First-principles data

Compound & Space group & Case & experiment & Functional & Remark & Result \\
\hline
orthorhombic GaAl7N8 & Cmmm & Pb at the Al position (Pb_Al) (site 1 of 4), 1 in 14 & - & r2SCAN meta-GGA & doubtful: it includes the strain energy of another functional's geometry & substitution energy 9.71 eV \\
monoclinic Fe4Co & C2/m & (100) facet, 10.4 Å film & - & DFT-LDA & doubtful & DOS near EF (about ±0.2 eV) 1.883 states/eV per atom \\
cubic Mn2IrGe & F-43m & (110) facet, 6.2 Å film & - & MACE-MPA-0 (machine-learned potential) & - & surface energy 1.45 J/m² \\
SnGeSeTe & R3m & (11-20) surface, 19.1 Å film & - & HSE06 hybrid DFT & - & calculated Eg (direct) 0.814 eV \\
rutile SnO2 & P42/mnm & (001) surface, 6.4 Å film & SnO2 (P42/mnm): ionisation energy 8.6 eV & revPBE+D3(BJ) & - & ionization potential 7.08 eV \\
hexagonal NbC & P63/mmc & (0001) facet, 11.1 Å film & - & revPBE & - & DOS near EF (about ±0.2 eV) 0.626 states/eV per atom \\
orthorhombic Hf4CN & Cmmm & (010) facet, 7.6 Å film & - & DFT (PBE) & - & DOS near EF (about ±0.2 eV) 0.837 states/eV per atom \\
Hf2Ti5IrSi8 & Pm & neutral Ti vacancy (site 1 of 5), 32-atom cell, from the pure elements & - & PET-MAD-S 1.6 (machine-learned potential) & - & energy of formation 2.42 eV \\
tetragonal TiTaAl6 & P4/mmm & - & - & DFT (PBE) & - & DOS near EF (about ±0.4 eV) 0.302 states/eV per atom \\
trigonal InAlSb2 & P3m1 & (11-20) facet, 4.5 Å film & - & PBE0@PBE & - & ionization potential 5.89 eV \\
monoclinic Cu2InAlO4 & C2/m & - & - & DFT (PBEsol) & - & cell parameter a 11.52 Å; length of lattice vector b 3.054 Å; unit-cell edge length c 5.426 Å; β (conventional cell) 98.25 ° \\
cubic Mg3Tm & Pm-3m & (111) facet, 5.4 Å film & - & DFT (PBEsol) & - & DOS near EF (about ±0.2 eV) 3.115 states/eV per atom; spin polarisation in the vicinity of the Fermi level -70.02 %; largest local magnetic moment (spin contribution) 1.214 μ_B \\
LaPdGa6 & P4/mmm & - & a = 4.376, c = 7.923 Å (single crystal, single-crystal X-ray diffraction) & DFT (PBE) & - & cell parameter a 4.432 Å; unit-cell edge length c 7.998 Å \\
BiSb3Se4Te2 & P1 & Pb substituting for Sb (site 1 of 3), 1 in 9 & - & PBE+D3(BJ) & - & cell parameter a 4.146 Å; length of lattice vector b 7.174 Å; unit-cell edge length c 9.892 Å; average nearest-neighbor distance at the 3-coordinate dopant site 2.944 Å; volumetric strain based on volume per atom -0.151 % \\
SnPtSSe3 & P3m1 & Sb substituting for S, 1 in 4 & - & LDA+SOC & - & DOS near EF (about ±0.4 eV) 0.260 states/eV per atom \\
orthorhombic Zn2SnO4 & Pbam & - & - & DFT (PBE) & - & volume per atom 12.1 Å^3/atom \\
orthorhombic PtNiGe2 & Pmn21 & (010) facet, 16.7 Å film & - & r2SCAN meta-GGA & - & electron work function 4.77 eV \\
tetragonal YTiSi & P4/nmm & (100) facet, 6.1 Å film & - & DFT (PBE) & - & surface energy 1.62 J/m² \\
monoclinic NbSb2 & C2/m & (110) facet, 6.7 Å film & - & DFT (PBEsol) & - & electron work function 4.69 eV \\
Cd4TeSSe2 & Cm & - & - & Stillinger-Weber (force field) & - & bulk modulus K 52 GPa \\
rhombohedral In4GaPAs4 & R3m & (11-20) facet, 4.2 Å film & - & DFT (PBEsol) & - & electron affinity χ 3.66 eV \\
ZnS & - & (110)-oriented film, about 10 Å thick & - & DFT (PBEsol) & - & cell parameter a 3.786 Å; length of lattice vector b 5.355 Å; avg. NN distance rNN 2.278 Å; geometric thickness (center to center of the outermost atoms) 7.855 Å \\
hcp Hf & P63/mmc & - & - & DFT (PBE) & - & DOS near EF (about ±0.4 eV) 0.913 states/eV per atom \\
Sc2BC2 & I4/mmm & (110) surface, 4.7 Å film & - & DFT (PBE) & - & avg. NN distance rNN 1.768 Å; film thickness measured between the outermost atomic centers 2.401 Å; minimum distance between any two atoms 1.486 Å \\